GGA-PBEsol run on K2TaNbO6 [P4/mmm] finished: calculated largest energy gap near the Fermi level = 1.702 eV, calculated E_LUMO − E_HOMO = 1.702 eV [experimental value: KTa0.5Nb0.5O3 (alloy): band gap = 3.6 eV]
HSE06@PBE run on orthorhombic ordered Mg0.25Cd0.75S [Amm2, #38], neutral point defect Mg_i, 32-atom cell finished: calculated largest energy gap near the Fermi level = 1.580 eV, calculated E_LUMO − E_HOMO = 0.661 eV
revPBE+D3(BJ) run on trigonal CSn [P3m1, #156], point defect Sb_Sn (site 1 of 5), 1 in 15 finished: calculated largest energy gap near the Fermi level = 0.648 eV, calculated E_LUMO − E_HOMO = 0.000 eV
HSE06@PBE run on YNbO4 [P2/c], neutral O vacancy (4-fold site), 24-atom cell finished: calculated largest energy gap near the Fermi level = 3.119 eV, calculated E_LUMO − E_HOMO = 1.878 eV [experimental value: undoped YNbO4 (C2/c): band gap = 4.1 eV (powder, absorption edge and luminescence excitation)]
HSE06@PBE run on orthorhombic ISSb [Pnma, #62], point defect Se_S, 1 in 8 finished: calculated largest energy gap near the Fermi level = 2.206 eV, calculated E_LUMO − E_HOMO = 2.206 eV [experimental value: undoped ISSb (paraelectric, Pnma): optical gap = 1.95 eV (300 K, optical absorption edge)]
r²SCANh run on zinc-blende GaSb, point defect Al_Ga, 1 in 27 finished: calculated largest energy gap near the Fermi level = 0.699 eV, calculated E_LUMO − E_HOMO = 0.699 eV [experimental value: undoped GaSb (ZnS type, F-43m): band gap = 0.7 eV (298 K)]
HSE run on monoclinic ordered In0.5Al0.5N [Cm, #8] finished: calculated largest energy gap near the Fermi level = 1.894 eV, calculated E_LUMO − E_HOMO = 1.894 eV [experimental value: In0.5Al0.5N (alloy, wurtzite, P63mc): optical gap = 2.56 eV (film, sputtered on sapphire, degenerate n-type 10^20-10^21 cm-3, Burstein-Moss shifted)]
GGA-PBEsol run on orthorhombic S4SnSr2 [Ama2, #40], point defect Cl_S (5-fold site), 6.25% Cl finished: calculated largest energy gap near the Fermi level = 1.065 eV, calculated E_LUMO − E_HOMO = 0.162 eV
PBEsol0 run on Al5P2As3 [R3m], Pb substituting for Al (site 3 of 5), 1 in 15 finished: calculated largest energy gap near the Fermi level = 0.836 eV, total spin magnetic moment of the cell = 1 μ_B, largest single-site spin moment (m_max) = 0.093 μ_B
PW91 run on monoclinic SSeSn [C2, #5] finished: calculated largest energy gap near the Fermi level = 0.539 eV, calculated E_LUMO − E_HOMO = 0.539 eV [experimental value: SSeSn (alloy, P-3m1): band gap = 1.59 eV (nanostructure, diffuse reflectance)]
HSE run on alpha-H2LiN [I-4, #82], neutral point defect V_H (site 1 of 2), 32-atom cell (remark: doubtful) finished: calculated largest energy gap near the Fermi level = 2.757 eV
SCAN run on rhombohedral ordered AlP0.2As0.8 [R3m, #160], neutral point defect P_As (site 3 of 4), 40-atom cell finished: calculated largest energy gap near the Fermi level = 1.692 eV, calculated E_LUMO − E_HOMO = 1.692 eV
r²SCAN run on rhombohedral GaLu3O6 [R-3, #148], neutral point defect V_O (site 1 of 2), 40-atom cell finished: calculated largest energy gap near the Fermi level = 3.215 eV, calculated E_LUMO − E_HOMO = 3.215 eV
HSE run on orthorhombic ordered Sn0.5Ge0.5O2 [Pnc2, #30], neutral point defect V_Ge, 24-atom cell (remark: doubtful) finished: calculated largest energy gap near the Fermi level = 1.911 eV
WC run on rhombohedral InO3Y [R32, #155] finished: calculated largest energy gap near the Fermi level = 2.583 eV, calculated E_LUMO − E_HOMO = 2.583 eV [experimental value: InO3Y (P63cm): band gap = 3.8 eV (powder, diffuse reflectance edge)]
LAK run on monoclinic Pb2Se2SnTe [C2/m, #12] finished: calculated largest energy gap near the Fermi level = 0.469 eV, calculated E_LUMO − E_HOMO = 0.469 eV
rev-vdW-DF2 run on WMo3Te8 [Imm2], neutral W-on-Mo antisite (site 2 of 2), 24-atom cell finished: calculated largest energy gap near the Fermi level = 0.735 eV, calculated E_LUMO − E_HOMO = 0.735 eV
GGA-PBE run on trigonal AsGa3P2 [P3m1, #156], point defect S_P (site 2 of 2), 1 in 8 (remark: doubtful) finished: calculated largest energy gap near the Fermi level = 0.468 eV
GGA-PBE run on monoclinic La2LuO6Y [Pm, #6], neutral point defect V_O (next to 1 La, 2 Lu and 1 Y), 30-atom cell finished: calculated largest energy gap near the Fermi level = 3.096 eV, calculated E_LUMO − E_HOMO = 0.550 eV
GGA-PBEsol run on ordered W0.5Mo0.5SSe, point defect Cl_Se in a sheet, under +2.25% of biaxial strain in its plane, 25% Cl finished: calculated largest energy gap near the Fermi level = 1.071 eV, calculated E_LUMO − E_HOMO = 0.000 eV
DFT-LDA run on monoclinic ordered MoS0.25Se0.25Te1.5 [Pm, #6] finished: calculated largest energy gap near the Fermi level = 0.592 eV, calculated E_LUMO − E_HOMO = 0.592 eV
PBE0 run on In2AlP3 [P3m1] finished: calculated largest energy gap near the Fermi level = 2.587 eV, calculated E_LUMO − E_HOMO = 2.587 eV
HSE06@PBE run on monoclinic Al6N5P [Cm, #8] finished: calculated largest energy gap near the Fermi level = 1.569 eV, calculated E_LUMO − E_HOMO = 1.569 eV
B3LYP run on tetragonal In2Se4Zn [I-4, #82], neutral point defect V_In (site 1 of 2), 35-atom cell (remark: doubtful) finished: calculated largest energy gap near the Fermi level = 1.472 eV [experimental value: undoped In2Se4Zn (I-4): band gap = 1.82 eV]
WC run on PtS2Se2Zr, atomically thin sheet finished: calculated largest energy gap near the Fermi level = 0.627 eV, calculated E_LUMO − E_HOMO = 0.627 eV
DFT-LDA run on CaZn3O4 [Amm2] finished: calculated largest energy gap near the Fermi level = 1.161 eV, calculated E_LUMO − E_HOMO = 1.161 eV
PBE0@PBE run on cubic Br6CsRbTe [F-43m, #216] finished: calculated largest energy gap near the Fermi level = 3.520 eV, calculated E_LUMO − E_HOMO = 3.520 eV
GGA-PBE run on trigonal Pb6S5Se [P-3m1, #164] finished: calculated largest energy gap near the Fermi level = 0.475 eV, calculated E_LUMO − E_HOMO = 0.475 eV
HSE run on trigonal ordered W0.5Mo0.5Se1.5Te0.5 [P3m1, #156] finished: calculated largest energy gap near the Fermi level = 1.125 eV, calculated E_LUMO − E_HOMO = 1.125 eV
GGA-PBEsol run on orthorhombic Cd3S2Se [Imm2, #44], point defect Te_S, 1 in 10 (remark: doubtful: it relaxed to a cell whose proportions differ from the given one's by over 8%) finished: calculated largest energy gap near the Fermi level = 0.733 eV, calculated E_LUMO − E_HOMO = 0.733 eV
r²SCAN run on cubic Ba2O6PbTi [Fm-3m, #225] finished: calculated largest energy gap near the Fermi level = 1.548 eV, calculated E_LUMO − E_HOMO = 1.548 eV
r²SCAN run on rutile O2Sn [P4_2/mnm, #136], neutral point defect H_i, 24-atom cell finished: calculated largest energy gap near the Fermi level = 1.873 eV, calculated E_LUMO − E_HOMO = 0.000 eV [experimental value: undoped O2Sn (P42/mnm): band gap = 3.6 eV (bulk)]